DFT results

DD-RSH-CAM predicts that orthorhombic BeSiN2 (Pna21) (+0.8% biaxial strain in the (001) plane) has a computed VBM–CBM gap of 7.64 eV.

HSE06 predicts that ZnGa2 (Fm-3m) has a computed VBM–CBM gap of 0.00 eV.

WC predicts that Mg8SeSTe6 (Pm) (+2% uniaxial strain along [010]) has a computed VBM–CBM gap of 2.27 eV.

HSEsol predicts that MnPt5Fe2 (I4/mmm) (remark: not the ground state) has a computed VBM–CBM gap of 0.00 eV.

LDA predicts that SrOs2O6 (P-31m) (+1.5% biaxial strain in the (0001) plane) has a computed VBM–CBM gap of 0.00 eV.

rSCAN gives GaAlPAs (R3m) a computed VBM–CBM gap of 1.66 eV.

HSE06 predicts that Y2CuSn (P4/mmm) has a computed VBM–CBM gap of 0.00 eV.

r²SCAN gives TaMoSiC3 (P3m1) a computed VBM–CBM gap of 0.00 eV.

HSE06 predicts that platinum (+3% [111] uniaxial strain) has a computed VBM–CBM gap of 0.00 eV. When unstrained Pt (Fm-3m) is measured, the band gap is 0 eV (a metal, no gap).

HSE03 predicts that TiNb5 (Cmmm) (at 2.5 GPa) has a computed VBM–CBM gap of 0.00 eV.

HSE12s predicts that MgSbAs (I2_12_12_1) has a computed VBM–CBM gap of 1.37 eV.

r²SCAN+D3(BJ) predicts that RuCd2 (I4/mcm) has a computed VBM–CBM gap of 0.00 eV.

vdW-DF gives MgHg2O3 (P3m1) a computed VBM–CBM gap of 0.00 eV.

HSE06 gives MgAgCl3 (R-3) (+4.5% biaxial strain in the (0001) plane) a computed VBM–CBM gap of 4.60 eV.

r²SCAN+SOC gives NbRh2Hg (Fmmm) a computed VBM–CBM gap of 0.00 eV.

r²SCAN predicts that ZrNb2Mo3 (P4/mmm) has a computed VBM–CBM gap of 0.00 eV.

GGA-PBEsol predicts that AlGaB2Sb3As (Pm) has a computed VBM–CBM gap of 0.00 eV.

HSE12s gives Hg4Se3Te (Amm2) a computed VBM–CBM gap of 0.00 eV.

LDA gives Cd4MgTe5 (I-4m2) a computed VBM–CBM gap of 0.95 eV.

GGA-PBEsol gives Sr2MnSnO6 (I4/m) (+1.2% (001) biaxial strain) a computed VBM–CBM gap of 0.67 eV.

SG4 predicts that Pb5S2Se2Te (R3m) has a computed VBM–CBM gap of 0.25 eV.

HSE06 predicts that TiCoNiGa (I-4m2) (at 4 GPa) has a computed VBM–CBM gap of 0.00 eV.

CAM-B3LYP predicts that Mg2STe (P3m1) has a computed VBM–CBM gap of 5.07 eV.

HSE12s predicts that InAl3Ga2N6 (Cm) has a computed VBM–CBM gap of 3.93 eV.